Simulation summary

Sn2Si3 [Cm], +2% (001) biaxial strain, out-of-plane dimension fixed
functional: SevenNet-0 (machine-learned potential)
lowest zone-center optical phonon frequency (negative if imaginary): 53.74 cm⁻¹

L12 AgPt3
functional: EAM (force field)
Voigt–Reuss–Hill shear modulus: 64.89 GPa
VRH Young's modulus: 179.6 GPa
stiffness matrix element C11: 316.7 GPa
stiffness matrix element C12: 228.3 GPa
stiffness matrix element C44: 83.93 GPa

alpha-CsPbI3 [Pm-3m]
functional: LDA
mean atomic volume: 47 Å³ per atom
experimental value: CsPbI3 (Pnma): volume 47.46 Å³/atom (295 K, diffraction)

Li2CdSnS4 [Pmn2_1], +3% (010) biaxial strain, out-of-plane dimension fixed
functional: r²SCAN
conduction-band effective mass: 0.28 mₑ

WMoS2Se2 [R3m], at 3 GPa
functional: PBE+D3(BJ)
mean atomic volume: 18 Å³ per atom

Hf3Zr2N5 [R-3m], under uniaxial strain of +3% in the [010] direction
functional: PET-OMat-S (machine-learned potential)
strain energy: 9.760 meV per atom
applied uniaxial stress (σ > 0 for tension): 8.836 GPa

ZrSn2PtTe8 [C2/m]
functional: r²SCAN
D_calc: 6.563 g/cm³
mean nearest-neighbour (NN) spacing: 2.807 Å
cell length a: 14.20 Å
b-axis lattice constant: 8.377 Å
c: 7.850 Å
interaxial angle β in the conventional cell: 123.1 deg

β-PbO [Pbcm]
functional: CHGNet 0.3.0+D3(BJ) (machine-learned potential)
mean atomic volume: 19 Å³ per atom
experimental value: volume 19.08 Å³/atom (diffraction)

LaYAl2O6 [I-42m], under uniaxial strain of -2.4% in the [100] direction
functional: PET-MAD-S 1.6 (machine-learned potential)
mean atomic volume: 10 Å³ per atom

Rb2Pd3Se4 [Fddd], -0.5% uniaxial strain along [010]
functional: r²SCAN
longest Pd bond length in the first coordination shell: 2.479 Å

GaSc2In2N5 [R3m]
functional: PET-OMAD-S+D3(BJ) (machine-learned potential)
mean atomic volume: 11 Å³ per atom

Mn5NiSnGe [Amm2]
functional: GGA-PBE
mean atomic volume: 13 Å³ per atom

Ga3AlO6 [Cm], under uniaxial strain of +1.6% in the [010] direction
functional: GFN1-xTB (tight binding)
strain energy: 1.482 meV per atom
applied uniaxial stress (σ > 0 for tension): 2.651 GPa

CaAgZn [C2/m]
functional: GGA-PBEsol
mean atomic volume: 21 Å³ per atom

C54 RuAl2, under uniaxial strain of +1% in the [100] direction
functional: PET-MAD-S 1.6 (machine-learned potential)
strain energy: 1.271 meV per atom
applied uniaxial stress (σ > 0 for tension): 2.950 GPa

Pt [Fm-3m]
functional: r²SCAN
density of electronic states g(E) within roughly 0.2 eV on either side of the Fermi level: 1.753 states/eV per atom
Fermi velocity averaged over the Fermi surface: 4.270 10⁵ m/s
Voigt–Reuss–Hill shear modulus: 55.19 GPa
VRH Young's modulus: 155.1 GPa
stiffness matrix element C11: 332.9 GPa
stiffness matrix element C12: 242.6 GPa
experimental value: shear modulus 62.2 GPa, Young's modulus 170 GPa (fcc), C11 346.7 GPa (cubic, single crystal), C12 250.7 GPa (single crystal, 300 K)

BaSrZr2O6 [Amm2]
functional: GGA-PBEsol
cell length a: 8.307 Å
b-axis lattice constant: 5.877 Å
c: 5.895 Å
D_calc: 5.809 g/cm³
mean nearest-neighbour (NN) spacing: 2.205 Å

diamond cubic Sn, +1.6% uniaxial deformation along [001], cell otherwise fixed
functional: SCAN
density of electronic states g(E) within roughly 0.2 eV on either side of the Fermi level: 0.108 states/eV per atom

InGa3O6 [Cm]
functional: GGA-PBE
distance from oxygen to the closest atom in its first coordination shell: 1.874 Å
longest O bond length in the first coordination shell: 2.173 Å

Mn2Fe2PdNi3 [P4mm]
functional: PET-OMat-S (machine-learned potential)
lowest zone-center optical phonon frequency (negative if imaginary): 73.61 cm⁻¹

LiBiO3 [C2/c]
functional: mBJ
remark: doubtful
harmonic average of the effective mass of holes over crystal directions: 2.866 mₑ

Ba3ZrTi2O9 [Pmm2], pressure: 6 GPa
functional: r²SCAN
calculated direct gap Eg,dir: 2.940 eV

CoNi3Ge2Si2 [Pm], +2.25% (001) biaxial strain, out-of-plane dimension fixed
functional: PET-OMat-S (machine-learned potential)
strain energy: 13.72 meV per atom
avg. in-plane stress (+ = tension): 7.195 GPa

MoSeTe [P-6m2], ordering with P-6m2 symmetry, 7% of pairs unlike
functional: GLLB-SC
harmonic average of the effective mass of holes over crystal directions: 1.014 mₑ